Simulation summary

1. La2ScSn2 (Immm): DFT-r2SCAN bulk modulus K 60 GPa
2. Co4Pt7 (No. 2): DFT-r2SCAN density 17.19 g/cm^3, ⟨d_NN⟩ 2.657 Å, a-axis lattice constant 4.680 Å, cell length b 4.681 Å, cell parameter along the c axis 7.202 Å, ⟨d⟩ from the Co site to its 12 NNs 2.704 Å
3. MnBPb (No. 11): DFT-r2SCAN density 8.428 g/cm^3, ⟨d_NN⟩ 2.305 Å, a-axis lattice constant 5.684 Å, cell length b 3.065 Å, cell parameter along the c axis 6.282 Å, lattice angle β of the conventional cell 100.6 deg
4. GaCoRuZr (No. 216): DFT-PBEsol bulk modulus K 202 GPa
5. Mo2CrO8 (No. 164): r²SCAN+rVV10+SOC net magnetic moment μ 0.18 μB per atom
6. CGa4Cl6O (No. 160), at 1 GPa: HSE06+D3 calculated bandgap 3.59 eV
7. SnFeNbLi (No. 216), +0.5% equibiaxial strain in (001): optB86b-vdW calculated minimum vertical band gap 1.239 eV
8. Au5Mo (No. 65): SevenNet-l3i5 (machine-learned potential) (remark: not the ground state) frequency of the lowest Γ-point optical mode (negative values denote imaginary frequencies) 27.66 cm^-1
9. CdMnSi (P4/nmm): DFT (LDA) net magnetic moment μ 0.00 μB per atom
10. NiAu7 (No. 139): DFT-r2SCAN density 17.90 g/cm^3, ⟨d_NN⟩ 2.816 Å, a-axis lattice constant 4.086 Å, cell parameter along the c axis 15.98 Å, ⟨d⟩ from the Ni site to its 12 NNs 2.824 Å
11. C12H16Cl4N2O6Pt (No. 2), at 8 GPa: DFT (LDA) atomic volume 8.0 Å³ per atom; vs lab value: C12H16Cl4N2O6Pt (P-1) at ambient pressure: volume 11.36 Å³/atom (173 K, diffraction)
12. GaIrRuCr (No. 160), uniaxial strain ∥ [1-100]: -1%: DFT-r2SCAN a-axis lattice constant 4.212 Å, cell parameter along the c axis 10.39 Å, density 12.86 g/cm^3, ⟨d_NN⟩ 2.574 Å, d_min(Ru–first shell) 2.572 Å, first-shell Ru bond distance (max.) 2.602 Å